DFT results

We ran r2SCAN+rVV10 on 2H-WTe₂ [P6₃/mmc, #194] (remark: without LO-TO splitting) and found that its highest zone-center phonon is 246 cm-1. When B2 MgLa [Pm-3m, #221] is calculated with MACE-MPA-0 (machine-learned potential) (remark: without LO-TO splitting), the highest zone-center phonon is 199 cm-1. When orthorhombic CoB [Cmcm, #63] (+2.4% strain applied along the [100] axis) is calculated with rev-vdW-DF2 (remark: without LO-TO splitting), the highest zone-center phonon is 693 cm-1. We ran PET-OMat-S (machine-learned potential) on rhombohedral InAlSb₂ [R3m, #160] (remark: without LO-TO splitting) and found that its highest zone-center phonon is 296 cm-1. We ran DFT (PBEsol) on MgCu2-type ThRu₂ (+1% biaxial strain parallel to (001)) (remark: without LO-TO splitting) and found that its highest zone-center phonon is 252 cm-1. We ran MACE-MPA-0 (machine-learned potential) on Ag2Hg2Cl3Br [Pmm2] (remark: doubtful: it relaxed to a cell whose proportions differ from the given one's by over 8%; without LO-TO splitting) and found that its highest zone-center phonon is 214 cm-1. When a two-dimensional crystal of SnS₂ (in-plane εxx = εyy = +1.5%) is calculated with DFT (PBE) (remark: without LO-TO splitting), the highest zone-center phonon is 335 cm-1. Experiment gives unstrained InTaO4 (P2/c) a highest zone-centre phonon of 829 cm⁻¹ (powder, Raman scattering). When monoclinic InTaO₄ [P2/c, #13] (using the GdTaO₄ cell parameters) is calculated with DFT (PBE) (remark: without LO-TO splitting), the highest zone-center phonon is 749 cm-1. When monoclinic ZrPtS₄ [P2/m, #10] is calculated with PBE+D3(BJ) (remark: without LO-TO splitting), the highest zone-center phonon is 342 cm-1. In the lab, Si0.75Ge0.25 (diamond-type random alloy, Fd-3m) shows a highest zone-centre phonon of 502 cm⁻¹ (film, 300 K, Raman scattering). When monoclinic GeSi₃ [P2/m, #10] (+1.6% biaxial strain parallel to (001)) is calculated with PET-MAD-S 1.6 (machine-learned potential) (remark: without LO-TO splitting), the highest zone-center phonon is 485 cm-1. When TaTiO4 [P21/c] is calculated with MACE-MPA-0 (machine-learned potential) (remark: without LO-TO splitting), the highest zone-center phonon is 664 cm-1. We ran DFT (PBEsol) on a two-dimensional crystal of WSSe (remark: without LO-TO splitting) and found that its highest zone-center phonon is 419 cm-1. When hexagonal Nb₂CGe [P6₃/mmc, #194] (using the Nb₂CSn cell parameters) is calculated with DFT (PBEsol) (remark: without LO-TO splitting), the highest zone-center phonon is 604 cm-1. We ran MACE-MPA-0 (machine-learned potential) on tetragonal CoPtSn₄ [P4/mmm, #123] (remark: without LO-TO splitting) and found that its highest zone-center phonon is 185 cm-1. We ran DFT (PBEsol) on orthorhombic BaH₂ [Pnma, #62] (remark: without LO-TO splitting) and found that its highest zone-center phonon is 967 cm-1. We ran DFT (PBEsol) on orthorhombic Al₄PAs₃ [Amm2, #38] (strained +3.6% in shear between [001] and [010]) (remark: without LO-TO splitting) and found that its highest zone-center phonon is 406 cm-1.